Simulation summary

PET-OMAD-S (machine-learned potential) predicts that wurtzite CdTe has a mean atomic volume of 34.3 A^3/atom. Experimentally, CdTe (F-43m) has a volume of 34.01 Å³/atom (diffraction). LDA gives the (100) surface of CaMoS2Cl [I-4m2] (7.6 Å film) a calculated bandgap of 0.21 eV. MACE-MPA-0 (machine-learned potential) predicts that Co1 P1(001) surface [Pnma] (8.2 Å thick film) has an E_surf of 1.65 J/m^2. PBE gives Al2 As3 Ga3 P1 Sb1 [Cm] a hole effective mass mh* harmonically averaged over directions of 0.143 m0 and a formation energy referenced to the Cm phases of Ga3Al2PAs4 and Ga3Al2PSb4 of 21.36 meV atom⁻¹. HSE06@PBE predicts that the (11-20) surface of Al2GaP2As [P3m1] (5.9 Å film) has a calculated lowest direct band-gap energy E_dir of 1.128 eV. PBE+D3(BJ) predicts that As1 In4 P1 Sb2 [P-42m] (remark: doubtful) has an elastic Debye temperature θD of 194.5 K. PBEsol gives the (010) surface of TaWMo [Amm2] (4.5 Å film) (remark: doubtful) a DOS near EF (about ±0.2 eV) of 1.236 states/eV per atom. LDA (VWN) predicts that Al1 Mo1 Ti2 [Fm-3m] (remark: doubtful: the average over energy may be far from the value at the Fermi level itself, and can even change the other way) has a DOS near EF (about ±0.4 eV) of 0.688 states/eV per atom. PBE predicts that ordered Hf0.75Zr0.25C [Pmmm] has a DOS near EF (about ±0.4 eV) of 0.146 states/eV per atom. PBE+D3(BJ) gives a 2D slab of Mo1 S1 Se1 [Imm2] (2L) a cleavage energy of 0.55 J/m^2. r2SCAN predicts that a neutral Pt interstitial in fluorite-type PtGa2 [Fm-3m] (24-atom cell, Pt-rich) (remark: doubtful) has a defect formation enthalpy ΔHf of -0.28 eV. PBEsol predicts that Ta substituting for Zr in C15 ZrZn2 [Fd-3m] (1 in 8) has a cell parameter a of 7.253 Å, a ⟨dNN⟩ (dopant site, 16-fold coordination) of 3.011 Å and a change in cell volume per atom of -1.354 %.